First-principles data

* AgTlSe [F-43m, #216]: r²SCAN+rVV10 (remark: without LO-TO splitting) maximum zone-center phonon frequency (no LO-TO splitting) 93 1/cm
* tetragonal KN₃: DFT-HSE06 volume 17.0 Å³/atom [measured: volume 16.62 Å³/atom (diffraction)]
* VNbCaO₆ [Cm, #8]: r²SCAN+rVV10 (remark: without LO-TO splitting) maximum zone-center phonon frequency (no LO-TO splitting) 908 1/cm
* NbHgO₃ [C2/m, #12]: DFT-r2SCAN clamped-ion dielectric permittivity ε(∞) 4.55
* GaTeBr [P3m1, #156]: r²SCAN+rVV10 hole effective mass in the heaviest direction 2.61 m_0, separation ΔE between the top valence band and the next lower band at the hole band edge 0.00 eV, minimum energy separation to the next conduction band for states near the CBM 1.40 eV, minimum energy spacing between the highest and second-highest valence bands near the band edge 0.00 eV, avg. intralayer electron eff. mass 0.32 m_0
* Rb2K5MgSn [P-6m2]: DFT-r2SCAN calculated band-gap energy 0.00 eV
* Ga₂KI₃Br₄ [P1, #1], gap: HSE06, wavelength: 589, thickness: 500: r²SCAN+rVV10 with independent particles and HSE06's gap, at 589 nm refractive index n at 589 nm (below the direct band gap) 1.98, birefringence Δn at 589 nm for a photon energy below the direct gap 0.078
* KBi [P4/mmm]: r²SCAN+rVV10 ΔE vs. competing phases 42 meV per atom, DOS(E_F) 0.34 per eV per atom
* Au₃Ba [P6/mmm, #191], element: Au: DFT-r2SCAN average screening-induced shift of the gold 4f7/2 level 0.15 eV
* K2O2 [Immm]: DFT-r2SCAN total magnetic moment per atom 0.00 μB/atom
* PtZrSb [F-43m, #216]: DFT-r2SCAN mass per unit volume 10.23 g/cm3, ΔE vs. competing phases 168 meV per atom, cohesive energy per atom 5.49 eV/atom, DOS(E_F) 1.18 per eV per atom
* ScCsSe₂ [R-3m, #166]: r²SCAN+rVV10 calculated band-gap energy 1.61 eV